Computed values

Q: What does r²SCAN give for RuBiSr<sub>2</sub>O<sub>6</sub> (C2/m, No. 12)?
A: The volume is 14.3 A^3/atom.

Q: What does r²SCAN give for K2Zn2ZrS5 (Cmcm)?
A: The formation energy is -1.42 eV atom⁻¹.

Task: estimate the r²SCAN result for BaPd2Sn (Pmmn).
Answer: volume 26.0 A^3/atom

Task: estimate the r²SCAN result for BaZr4Ru2Bi2 (P4/mmm).
Answer: compression modulus 68 GPa

Task: estimate the r²SCAN result for In<sub>2</sub>SiF<sub>6</sub> (C2/m, No. 12).
Answer: compression modulus 13 GPa

Task: estimate the r²SCAN result for Ta<sub>4</sub>Hf<sub>2</sub>LuN<sub>8</sub> (Cmcm, No. 63).
Answer: volume 11.6 A^3/atom

Task: estimate the HSE result for LuLaSe<sub>3</sub> (Pnma, No. 62).
Answer: calculated electronic band gap 2.03 eV

Task: estimate the r2SCANh result for W<sub>7</sub>USb<sub>16</sub>O<sub>48</sub> (P1, No. 1).
Answer: calculated electronic band gap 2.43 eV

Task: estimate the r²SCAN result for Ti6N5 (C2/m).
Answer: elastic shear modulus 161 GPa and tensile modulus 397 GPa

Q: What does r²SCAN give for Cu<sub>3</sub>TmI<sub>3</sub>Br<sub>3</sub> (P-31m, No. 162)?
A: The compression modulus is 12 GPa.

In the lab, LaAs (Fm-3m) shows a volume of 28.72 Å³/atom (diffraction).
Task: estimate the r²SCAN result for rock-salt LaAs.
Answer: volume 29.8 A^3/atom

Task: estimate the the study of a defect (r2SCAN+rVV10, against HSE06's band edges) result for Ge<sub>In</sub> in Sn<sub>3</sub>In<sub>2</sub>Mg<sub>3</sub>As<sub>8</sub> (P-42m, No. 111).
Answer: defect formation energy E<sub>f</sub> (E<sub>F</sub> at midgap, most favorable chemical potentials) -0.86 eV

In experiments on Bi2S3 (Pnma), the Young's modulus is 41.5 GPa.
Task: estimate the r²SCAN result for bismuthinite (Bi<sub>2</sub>S<sub>3</sub>) (Pnma, No. 62).
Answer: elastic shear modulus 13 GPa and tensile modulus 33 GPa

Q: What does r²SCAN give for the (001) facet of Ni<sub>2</sub>MgO<sub>4</sub> (I4<sub>1</sub>/amd, No. 141)?
A: The specific surface energy is 0.85 J m⁻².

Experimentally, AlCuTe2 (I-42d) has a density of 5.47 g/cm³ (chalcopyrite, 298 K).
Q: What does r2SCAN+rVV10 give for chalcopyrite AlCuTe<sub>2</sub>?
A: The calculated density is 5.31 g/cm3 and the E<sub>coh</sub> is 3.62 eV atom⁻¹.

Q: What does an estimate of Ce³⁺'s light (r2SCAN+U ΔSCF and a learned potential's force constants, scaled to measurement) give for LaSi2N3Cl2 (R32)?
A: The estimated Ce³⁺ 5d→4f emission energy is 3.17 eV.